HoNiC2 (Amm2); r2SCAN; plasma frequency 3.28 eV; rms Fermi velocity 4.40 ×10⁵ m/s; resistivity times mean free path 21.0 ×10⁻¹⁶ Ω m²; lowest plasma frequency 1.94 eV; highest plasma frequency 4.69 eV; resistivity times mean free path along best axis 10.1 ×10⁻¹⁶ Ω m²
CaPdSn (P-62m); r2SCAN; plasma frequency 4.01 eV; rms Fermi velocity 5.83 ×10⁵ m/s; resistivity times mean free path 19.8 ×10⁻¹⁶ Ω m²; lowest plasma frequency 3.66 eV; highest plasma frequency 4.17 eV; resistivity times mean free path along best axis 18.9 ×10⁻¹⁶ Ω m²
Ti3MnC2As2 (P3m1, no. 156); r2SCAN; plasma frequency 3.02 eV; rms Fermi velocity 3.01 ×10⁵ m/s; resistivity times mean free path 17.5 ×10⁻¹⁶ Ω m²; lowest plasma frequency 2.95 eV; highest plasma frequency 3.05 eV; resistivity times mean free path along best axis 17.2 ×10⁻¹⁶ Ω m²
Y2AgGa8 (P4/mmm); r2SCAN; plasma frequency 5.29 eV; rms Fermi velocity 7.90 ×10⁵ m/s; resistivity times mean free path 14.7 ×10⁻¹⁶ Ω m²; lowest plasma frequency 4.26 eV; highest plasma frequency 5.73 eV; resistivity times mean free path along best axis 12.9 ×10⁻¹⁶ Ω m²
TmIn (Pm-3m, no. 221); r2SCAN; plasma frequency 4.66 eV; rms Fermi velocity 6.52 ×10⁵ m/s; resistivity times mean free path 16.3 ×10⁻¹⁶ Ω m²
CeCu2Ge2 (I4/mmm, no. 139); r2SCAN; plasma frequency 3.22 eV; rms Fermi velocity 4.69 ×10⁵ m/s; resistivity times mean free path 22.9 ×10⁻¹⁶ Ω m²; lowest plasma frequency 2.93 eV; highest plasma frequency 3.36 eV; resistivity times mean free path along best axis 21.6 ×10⁻¹⁶ Ω m²; vs lab value: CeCu2Ge2 (I4/mmm): plasma energy = 5.28 eV (film, 295 K, FTIR transmission up to 7000 cm-1)
PdAu14In (Amm2, no. 38); r2SCAN; plasma frequency 6.00 eV; rms Fermi velocity 9.12 ×10⁵ m/s; resistivity times mean free path 13.6 ×10⁻¹⁶ Ω m²; lowest plasma frequency 5.74 eV; highest plasma frequency 6.27 eV; resistivity times mean free path along best axis 12.7 ×10⁻¹⁶ Ω m²
inverse Heusler Fe2NiSi; r2SCAN; plasma frequency 6.24 eV; rms Fermi velocity 6.22 ×10⁵ m/s; resistivity times mean free path 9.50 ×10⁻¹⁶ Ω m²; spin polarisation of current 84 %
CaPd4Ge2 (P4_2/mnm, no. 136); r2SCAN; plasma frequency 4.41 eV; rms Fermi velocity 4.86 ×10⁵ m/s; resistivity times mean free path 13.5 ×10⁻¹⁶ Ω m²; lowest plasma frequency 4.03 eV; highest plasma frequency 5.07 eV; resistivity times mean free path along best axis 12.4 ×10⁻¹⁶ Ω m²
Sc5Pd2Bi (I4/mcm, no. 140); r2SCAN; plasma frequency 1.76 eV; rms Fermi velocity 2.09 ×10⁵ m/s; resistivity times mean free path 35.7 ×10⁻¹⁶ Ω m²; lowest plasma frequency 1.60 eV; highest plasma frequency 2.05 eV; resistivity times mean free path along best axis 26.4 ×10⁻¹⁶ Ω m²
dichromium phosphide (P-62m, no. 189); r2SCAN; plasma frequency 3.01 eV; rms Fermi velocity 2.83 ×10⁵ m/s; resistivity times mean free path 18.2 ×10⁻¹⁶ Ω m²; lowest plasma frequency 1.73 eV; highest plasma frequency 4.61 eV; resistivity times mean free path along best axis 8.97 ×10⁻¹⁶ Ω m²
B2 ScMg (Pm-3m); r2SCAN; plasma frequency 4.07 eV; rms Fermi velocity 3.79 ×10⁵ m/s; resistivity times mean free path 12.9 ×10⁻¹⁶ Ω m²